Within rev-vdW-DF2, Pb2CaI6 (space group R-3m) is found to have a calculated direct band gap of 2.28 eV.
Within HSE, AgLuTe2 (space group P3m1) is found to have a calculated direct band gap of 2.45 eV.
alpha-NaAsF6 was studied in r²SCAN, where its calculated direct band gap equals 6.58 eV.
hexagonal CdCsBr3 was studied in HSE06+D3, where its calculated direct band gap equals 4.16 eV, its density equals 4.82 g cm⁻³ and its signed distance to the hull of all other phases (positive above) equals -23 meV per atom. As measured, it has an optical gap of 4.1 eV (experimental value quoted from earlier work) and a density of 4.77 g/cm³ (hexagonal).
PbF4 (space group I4/mmm) was studied in HSE, where its calculated direct band gap equals 4.33 eV.
Al2TeSe (space group P-3m1) was studied in HSE06+D3, where its calculated direct band gap equals 2.05 eV, its density equals 4.04 g cm⁻³ and its signed distance to the hull of all other phases (positive above) equals 66 meV per atom.
Within r²SCAN, NaKO (space group P4/nmm) is found to have a calculated direct band gap of 3.13 eV.
Within HSE, PbFCl-type CaHCl is found to have a calculated direct band gap of 4.94 eV.
Within HSE, PbRbBr3 (space group Pnma) is found to have a calculated direct band gap of 3.76 eV.
Within HSE, DyVO4 (space group I41/amd) (remark: 4f levels left out) is found to have a calculated direct band gap of 4.49 eV. Experimentally, it has a band gap of 3.65 eV (powder, diffuse reflectance).
SnO2 (space group C2/m) was studied in r²SCAN, where its calculated direct band gap equals 2.23 eV. In the lab, SnO2 (rutile, P42/mnm) shows a band gap of 3.5 eV.
AgCuAl2Te4 (space group I-42m) was studied in HSE06+D3, where its calculated direct band gap equals 1.65 eV, its density equals 5.52 g cm⁻³ and its signed distance to the hull of all other phases (positive above) equals 23 meV per atom.
Within HSE, Ta2ZrZnO8 (space group P2) is found to have a calculated direct band gap of 5.46 eV.
Pb2BF7 (space group Cm) was studied in HSE06+D3, where its calculated direct band gap equals 6.78 eV, its density equals 6.04 g cm⁻³ and its signed distance to the hull of all other phases (positive above) equals 11 meV per atom.
Within HSE, VON (space group P4/nmm) is found to have a calculated direct band gap of 0.81 eV.
B1 CsH was studied in r²SCAN, where its calculated direct band gap equals 2.68 eV. In the lab, it shows a band gap of 4.4 eV (at zero pressure).
Within HSE, CuSe2Br (space group P21/c) is found to have a calculated direct band gap of 1.68 eV.
Within HSE, KVO2(OH)2 (space group Fdd2) is found to have a calculated direct band gap of 5.40 eV.
K2Tc3Se6 (space group C2/c) was studied in HSE, where its calculated direct band gap equals 1.61 eV.
BaMgC2O6 (space group R-3c) was studied in HSE06+D3, where its calculated direct band gap equals 6.36 eV, its density equals 3.90 g cm⁻³ and its signed distance to the hull of all other phases (positive above) equals 0 meV per atom. Experimentally, BaMgC2O6 (norsethite, R32) has a density of 3.838 g/cm³ (powder, X-ray density).
CsKSi2H6 (space group R-3m) was studied in HSE, where its calculated direct band gap equals 3.36 eV.
Pb3Br2F4 (space group I4/mmm) was studied in r²SCAN, where its calculated direct band gap equals 3.44 eV.
Within HSE, CdSiP2 chalcopyrite is found to have a calculated direct band gap of 1.98 eV. Experiment gives CdSiP2 (I-42d) a smallest direct gap of 2.65 eV (chalcopyrite, 293 K, thermoreflectance).
LiRbO (space group P4/nmm) was studied in HSE, where its calculated direct band gap equals 3.30 eV.
Within r²SCAN, KB2F7 (space group R-3) is found to have a calculated direct band gap of 9.10 eV.
HgS2O7 (space group C2/c) was studied in HSE06+D3, where its calculated direct band gap equals 4.04 eV, its density equals 4.28 g cm⁻³ and its signed distance to the hull of all other phases (positive above) equals 73 meV per atom.
Within HSE, W2BiNaO8 (space group I-4) is found to have a calculated direct band gap of 4.70 eV. As measured, W2BiNaO8 (alloy, I41/a) has a band gap of 3.6 eV (10 K, optical transmission).
Within r²SCAN, Ca3Sb4O12F2 (space group R-3m) is found to have a calculated direct band gap of 2.63 eV.
Within HSE, SnTi2PbO6 (space group R3) is found to have a calculated direct band gap of 2.94 eV.
CdBrCl (space group Pnma) was studied in HSE, where its calculated direct band gap equals 3.79 eV.
InYF6 (space group R-3) was studied in r2SCAN+rVV10, where its calculated direct band gap equals 6.78 eV.
Within HSE, ThOS (space group P4/nmm) is found to have a calculated direct band gap of 2.02 eV. Experiment gives it a band gap of 2.22 eV (single crystal, single-crystal optical absorption).